Ta8MnMo [No. 2], at 5 GPa | MACE-MPA-0 (machine-learned potential) | volume: 16.8 Å³ per atom
Ge [No. 139] | GFN1-xTB (tight binding) | volume: 18.4 Å³ per atom [lab value: Ge (Fd-3m): volume 22.63 Å³/atom (298 K, diffraction)]
ScPb [P21/m] | BEEF-vdW | volume: 26.1 Å³ per atom
PtRhCu6 [No. 123] | HSE06 | volume: 12.6 Å³ per atom